* Hf2Sn3Se10 in C2/m, +0.75% biaxial strain in the (001) plane: HSE06+D3(BJ) computed smallest direct gap 0.859 eV
* rock-salt VC in Fm-3m: WC computed band gap 0.00 eV [experiment: band gap = 0 eV (NaCl type, a metal, no gap)]
* TiW2MoCo8 intermetallic in P3m1: v2-sregTM net moment 0.84 μB per atom
* 1T-VTe2 in P-3m1, +1% axial strain in the [0001] direction: rev-vdW-DF2 computed band gap 0.00 eV
* B20 PtAl, -1.6% axial strain in the [001] direction: MEAM (force field) volume 14.4 Å³ per atom
* W2B (tungsten boride) in I4/mcm: SG4 density of states within about 0.2 eV of the Fermi level 0.579 states/eV per atom
* Ti3TaTl2C2 (titanium tantalum thallium carbide) in P3m1, at 6 gigapascals: MACE-MPA-0 (machine-learned potential) volume 15.2 Å³ per atom
* YZr4Mn5 intermetallic in P4/mmm: PET-OMat-S (machine-learned potential) volume 16.9 Å³ per atom
* Cd4SSe2Te in Amm2, at 4 gigapascals: vdW-DF-cx volume 26.9 Å³ per atom
* CuAuAl2Te4 (copper gold aluminum telluride) in I-4, at 2 gigapascals: DFT-HSE06 computed band gap 1.92 eV
* Ti4InSnC2 in P-6m2: DFT-PBEsol elastic constant C33 271.0 GPa, elastic constant C44 100.7 GPa, Poisson's ratio (Hill average) 0.207, longitudinal speed of sound in a polycrystal 6.664 km/s, transverse speed of sound in a polycrystal 4.052 km/s, elastic Debye temperature 545.2 K
* MgTaRuIr intermetallic in F-43m: DFT-r2SCAN lattice constant a 6.238 Å, density 13.64 g/cm³, mean distance to the nearest neighbour 2.701 Å
* KIrTe2 (potassium iridium telluride) in P-3m1: mBJ mean electron mass 0.37 electron masses
* Co2FeSi in Fm-3m, -1.5% uniaxial strain along [111]: DFT-PBEsol density of states within about 0.2 eV of the Fermi level 1.261 states/eV per atom, mean Fermi velocity 2.047 10⁵ m/s, spin polarisation near the Fermi level -70.92 %, largest spin moment on one atom 2.653 μB, magnetocrystalline anisotropy (positive for an easy axis) -0.016 meV/atom, magnetocrystalline anisotropy per volume (positive for an easy axis) -0.238 MJ/m³ [experiment: unstrained Co2FeSi (L2_1 full Heusler, Fm-3m): ordered moment = 2.6 μB (for Fe, 300 K, XMCD at L2)]
* InI3 (indium iodide), free-standing 2D crystal: HLE17 electron affinity 5.68 eV
* Mn5HgSe3Te3 in P3m1: DFT-PBEsol density 5.389 g/cm³, mean distance to the nearest neighbour 2.580 Å, lattice constant a 4.304 Å, lattice constant c 21.04 Å, mean distance from the Mn site to its 4 nearest neighbours 2.624 Å
* LaPt4CuGa2 intermetallic in C2/m, biaxially strained by -0.75% in the (001) plane: DFT-r2SCAN computed band gap 0.00 eV
* Cu2GeSe3 in Cc: AM05 (remark: doubtful: it includes the strain energy of another functional's geometry) energy of formation -0.13 eV per atom [experiment: formation enthalpy = -0.3004 eV/atom (powder, 298 K, EMF with a solid Cu+ electrolyte)]
* Li4Ba2SrCaP4 in C2/m, +1.5% axial strain in the [100] direction: DFT-HSE06 longest distance from Li to its first shell of neighbours 2.599 Å, mean transverse strain -0.297 %
* Mo2NbTe6 (molybdenum niobium telluride) in C2/m, in the Mo2VTe6 lattice: optB88-vdW density of states within about 0.2 eV of the Fermi level 0.662 states/eV per atom, spin polarisation near the Fermi level 10.95 %, largest spin moment on one atom 0.165 μB
* InBiSb2O8 in I-4: DFT-PBEsol mean electron mass 1.24 electron masses
* Mg4CuO5 in Immm: DFT-r2SCAN (remark: doubtful: the average over energy may be far from the value at the Fermi level itself, and can even change the other way) density of states within about 0.2 eV of the Fermi level 0.261 states/eV per atom
* InAl5As4P2 in P3m1: DFT-PBEsol energy of formation -0.41 eV per atom
* CaRuN3 (calcium ruthenium nitride) in Cmcm: PBEsol+DMFT largest lasting moment of a d shell in the paramagnet 0.095 μB, largest instantaneous moment of a d shell 1.573 μB, mass enhancement of the quasiparticles 1.078